Computed values

β-trisilicon tetranitride (at p = 15 GPa) was studied in GFN1-xTB (tight binding), where its electron effective mass m* equals 1.24 mₑ. When Si3N4 (amorphous) is measured, the electron mass is 0.5 m_e (film, approximate value). Within DFT (PBEsol), rhombohedral ordered Hf0.6Zr0.4N (R-3m, No. 166) (biaxial ε∥ = -0.75%, (0001) plane) is found to have an out-of-plane strain ε⊥ for the (0001) orientation of 0.650 %. Within DFT (PBEsol), InSbNi2O6 (R3) (remark: doubtful: the gap is so narrow that the bands may be crossed or inverted) is found to have a calculated bandgap energy of 0.13 eV. Within PET-MAD-S 1.6 (machine-learned potential), triclinic Cs2SiTe4 (P-1, No. 2) is found to have a formation energy from the elements of -0.78 eV atom⁻¹. Within r2SCAN meta-GGA, rhombohedral ordered Sc0.8In0.2N (R-3m, No. 166) is found to have a calculated bandgap energy of 0.87 eV. Within DFT (PBE), cubic BaSrRuTiO6 (F-43m, No. 216) is found to have a DOS spin polarization near EF of -80.74 %. Within PET-OMAD-S+D3(BJ) (machine-learned potential), tetragonal niobium monophosphide (I41md, No. 109) (at p = 2 GPa) (remark: without LO-TO splitting) is found to have a highest Γ-point phonon frequency of 410 1/cm. Measurements on NbP (non-centrosymmetric body-centred tetragonal (NbAs type), I41md) at ambient pressure find a highest zone-centre phonon of 389.2 cm⁻¹ (single crystal, 300 K, polarized micro-Raman). Within rev-vdW-DF2, hexagonal MoSbI (P-6m2, No. 187) is found to have a volume of 24.2 Å3/atom.